Computed values

Tl2S (R3) | BEEF-vdW | calculated minimum direct band gap: 0.66 eV [experiment: band gap 1.12 eV (anti-CdI2-type superstructure, optical absorption)]
alpha-Bi2O3 (P21/c) | HSEsol | calculated minimum direct band gap: 3.55 eV [experiment: Bi2O3 (β, tetragonal, P-421c): band gap 2.58 eV]